Calculated properties

MgZn5S5Se in Cm by DFT (PBEsol) → E_form -0.89 eV atom⁻¹
ZnPd2Cu in Fm-3m by HSE06 hybrid DFT → E_form -0.55 eV atom⁻¹
TaInF6 in Fm-3m by HSE06 hybrid DFT → E_form -3.05 eV atom⁻¹
Ir2PdAl3 in P4/mmm by DFT (PBEsol) → E_form -0.92 eV atom⁻¹
Sr4IrAu in P4/mmm by LAK (remark: doubtful: it includes the strain energy of another functional's geometry) → E_form -0.44 eV atom⁻¹
ordered Al0.5In0.5Te in I222 by PET-OMat-S (machine-learned potential) → E_form -0.22 eV atom⁻¹
BaPt3Ga4 in P4/mmm by PET-OMAD-S (machine-learned potential) → E_form -0.67 eV atom⁻¹
PtAuBi3 in P21/m by optB86b-vdW → E_form -0.13 eV atom⁻¹
Sc3ZrAs2 in P-4m2 by DFT-LDA → E_form -1.05 eV atom⁻¹
Cs2SiCl5I in I4mm by N12 → E_form -1.41 eV atom⁻¹
ordered In0.8Al0.2As0.8Sb0.2 in R3m by DFT (PBEsol) → E_form -0.18 eV atom⁻¹
ordered KI0.25Cl0.25Br0.5 in I-4 by WC → E_form -1.73 eV atom⁻¹
Rb2SrCd2O4 in C2/m by DFT-LDA → E_form -1.75 eV atom⁻¹
ZnIn2SiN4 in I-42m by MACE-MPA-0+D3(BJ) (machine-learned potential) → E_form -0.45 eV atom⁻¹
Rh3Sn in I4/mmm by r2SCAN meta-GGA → E_form -0.26 eV atom⁻¹
Zr5AlC2 in P-6m2 by WC (remark: doubtful: it includes the strain energy of another functional's geometry) → E_form -0.60 eV atom⁻¹
hexagonal Ta2N in P-31m by DFT-LDA → E_form -1.25 eV atom⁻¹ [measured: formation enthalpy -270.7 kJ/mol (298.15 K, combustion bomb calorimetry)]
ordered Sc0.4In0.2Al0.4N in R3m by PET-OMAD-S (machine-learned potential) → E_form -1.26 eV atom⁻¹
Si3GeSn2 in I-4m2 by r2SCAN+SOC (remark: doubtful: it includes the strain energy of another functional's geometry) → E_form 0.15 eV atom⁻¹
Co2NiZnN in P4/mmm by PET-OMat-S (machine-learned potential) → E_form -0.14 eV atom⁻¹
Ba2Sb2O5 in P2_1/c by LAK (remark: doubtful: it includes the strain energy of another functional's geometry) → E_form -2.32 eV atom⁻¹
Ag8TeF6 in R-3 by DFT-LDA (remark: doubtful: it includes the strain energy of another functional's geometry) → E_form -0.85 eV atom⁻¹
VAg in P4/nmm by TM → E_form 0.22 eV atom⁻¹
Ta4CoSi in I422 by MACE-MPA-0 (machine-learned potential) → E_form -0.45 eV atom⁻¹
Nb2TiNi in P4mm by mBEEF → E_form -0.10 eV atom⁻¹
Ag3NbO4 in Imm2 by DFT (PBEsol) → E_form -0.93 eV atom⁻¹
Au2ZrCl6 in P-3m1 by SCAN → E_form -1.05 eV atom⁻¹
Zn6Se2TeS3 in P1 by SevenNet-0+D3(BJ) (machine-learned potential) → E_form -0.70 eV atom⁻¹
AgInTe2 in P-4m2 by DFT (PBEsol) → E_form -0.21 eV atom⁻¹ [measured: AgInTe2 (I-42d): formation enthalpy -123 kJ/mol]
Cs3RbK2Au3Cl3 in Cm by r2SCAN meta-GGA → E_form -1.24 eV atom⁻¹
Ba3SrAsSe2I in Pm by WC (remark: doubtful: it includes the strain energy of another functional's geometry) → E_form -1.74 eV atom⁻¹
ordered Sr0.5Ca0.5TiO3 in R3 by DFT (PBEsol) → E_form -3.17 eV atom⁻¹